Computed values

PBE0 gives ordered In₀.₆Ga₀.₂Al₀.₂N (space group R3m) a calculated energy band gap of 1.91 eV.

RPBE gives ordered Ge₀.₅Si₁.₅C₃ (space group Cm) a calculated energy band gap of 0.00 eV.

WC predicts that hexagonal close-packed Ru (+2.25% biaxial strain in the (0001) plane) has a calculated energy band gap of 0.00 eV. Measurements on unstrained Ru (hexagonal, P63/mmc) find a band gap of 0 eV (a metal, no gap).

LDA predicts that In3GaSe3S (space group P3m1) has a calculated energy band gap of 0.26 eV.

PBE0@PBE gives InAlN2 (space group R3m) a calculated energy band gap of 2.52 eV. When Al0.5In0.5N (alloy, wurtzite, P63mc) is measured, the optical gap is 2.56 eV (film, sputtered on sapphire, degenerate n-type 10^20-10^21 cm-3, Burstein-Moss shifted).

PBEsol predicts that Hf₄BNS₂ (space group P3̄m1) has a calculated energy band gap of 0.00 eV.

HSE06 gives ordered YSc₂.₅In₀.₅N₄ (space group Cmmm) a calculated energy band gap of 1.50 eV.

PBEsol predicts that ordered PbS₀.₂Se₀.₈ (space group R3̄m) has a calculated energy band gap of 0.17 eV.

HSEsol predicts that NaInO₂ (sodium indium oxide) (space group R3̄m) has a calculated energy band gap of 2.09 eV. When NaInO2 (rhombohedral delafossite, R-3m) is measured, the band gap is 3.9 eV (powder, diffuse reflectance spectroscopy).

PBE predicts that willemite-II Si₃N₄ (-2.4% uniaxial strain along [111]) has a calculated energy band gap of 3.86 eV. As measured, unstrained Si3N4 (amorphous) has a band gap of 5.0 eV (approximate value).

r2SCAN predicts that Ni₃Cd₃S₄ (nickel cadmium sulfide) (space group Pm) has a calculated energy band gap of 0.00 eV.

LDA (VWN) gives CoAg intermetallic (space group P4/mmm) a calculated energy band gap of 0.00 eV.

MS2 gives Sc2AlBN4 (space group Cm) (on the lattice of Ga2AlBN4) a calculated energy band gap of 2.17 eV.

HSE06@PBE gives bulk Janus 3R-MoSSe a calculated energy band gap of 1.14 eV. Experiment gives MoSSe (Janus 1H monolayer, P3m1) an optical gap of 1.75 eV (monolayer, 77 K, photoluminescence).

PBE predicts that Sr₂ZrSnO₆ (strontium zirconium tin oxide) (space group I4/m) has a calculated energy band gap of 3.88 eV.

PBE+D3 predicts that fluorite CaF₂ has a calculated energy band gap of 7.19 eV. In the lab, it shows a band gap of 12.0 eV.